First-principles data

## MgPtIn(110) surface (I4mm, #107), 14.7 Å slab
mBEEF results
vacuum work function: 4.39 eV

## TiHf₂NbO₈ (P1, #1), V(O)⁰ (site 4 of 4), 36-atom host supercell
HSE06 hybrid DFT results
DOS near EF (about ±0.4 eV): 0.060 states/eV per atom
DOS spin polarization near EF: 74.78 %
total magnetization of the cell: 3 Bohr magnetons
largest atomic spin magnetic moment: 0.679 Bohr magnetons

## Pt₂Pd₇ (P-31m, #162)
r2SCAN meta-GGA results
average volume per atom: 15.0 Å^3/atom

## Mg₂La₃Ag(101) surface (P4/mmm, #123), 11.0 Å slab
DFT-LDA results
remark: doubtful: it includes the strain energy of another functional's geometry
specific surface energy: 1.02 J/m²

## Hf₂Nb₂C₃(001) surface (C2/m, #12), 10.7 Å slab
rev-vdW-DF2 results
vacuum work function: 3.76 eV

## V₆IrGe (Pm-3, #200), v(Ir)⁰, 32-atom supercell, referenced to the pure elements
rev-vdW-DF2 results
remark: doubtful: it includes the strain energy of another functional's geometry
E_f: 4.89 eV

## Zr₃GeO₈ (I-42m, #121), Cd(Ge), 1 in every 4 substituted
DFT (PBEsol) results
total magnetization of the cell: 2 Bohr magnetons
largest atomic spin magnetic moment: 0.185 Bohr magnetons

## ZnHfN₂(11-20) surface (R-3m, #166), 8.3 Å slab
r2SCAN meta-GGA results
specific surface energy: 1.48 J/m²

## Hf2Pt2S3Se5 (Cm), sheet, 1 layer
PET-OMat-S+D3(BJ) (machine-learned potential) results
energy of cleavage: 0.46 J/m²

## CeTiGe (P4/nmm)
r2SCAN meta-GGA results
DOS near EF (about ±0.2 eV): 1.154 states/eV per atom
DOS spin polarization near EF: 42.88 %
largest atomic spin magnetic moment: 0.972 Bohr magnetons

## Mg₂LaZn₄ (I4/mmm, #139)
HISS+SOC results
computed bandgap energy: 0.00 eV

## TaNbW₄(11-20) surface (P-3m1, #164), 6.8 Å slab
optPBE-vdW results
DOS near EF (about ±0.2 eV): 0.939 states/eV per atom

## Na2NbVS4 (P-6m2), neutral S vacancy (6-fold site), 32-atom cell, from the pure elements
PET-OMat-S (machine-learned potential) results
E_f: 3.87 eV

## Mg14YSc (P4/mmm)
BEEF-vdW results
heat of formation: -0.02 eV/atom

## Cs6Cd6SCl11Br6 (C2/m)
GW (G₀W₀@r2SCAN) results
computed largest gap near EF: 2.480 eV
computed energy of the lowest unoccupied state relative to the highest occupied state: 2.480 eV

## palmierite-type barium orthovanadate
DFT (PBEsol) results
average volume per atom: 15.6 Å^3/atom
observed: volume = 15.70 Å³/atom (diffraction)